Li2CaHfF8 (I-4): theory against experiment

Volume. Calculations give 11.49 Å³/atom with HSE06, 11.18 Å³/atom with r2SCAN+rVV10, 11.84 Å³/atom with PBE and 11.33 Å³/atom with r²SCAN. Experiment gives 11.43 Å³/atom (diffraction).

Lattice constant c. Calculations give 10.55 Å with HSE06. In the lab it is 10.525 Å (diffraction).

Lattice constant a. Calculations give 5.116 Å with HSE06. Measurements give 5.106 Å (diffraction).